| Crystal | Space group | Case | Method | Mean atomic volume [A^3/atom] | measured |
|---|---|---|---|---|---|
| carbon dioxide | R3̄c, #167 | at 4 GPa | BLYP+D3 | 11.7 | CO2 (Pa-3) at ambient pressure: volume 14.82 Å³/atom (150 K, diffraction) |
| Pb₃SeTe₂ | Pmmn, #59 | - | r²SCAN | 33.2 | - |
| Sc₂Hf₂CoIrCu₂ | P4̄m2, #115 | +1.5% biaxial strain in the (100) plane | PBEsol | 16.3 | - |
| beta-PbO | Pbcm | -1% uniaxial strain along [010] | rev-vdW-DF2 | 19.5 | unstrained PbO (Pbcm): volume 19.22 Å³/atom (diffraction) |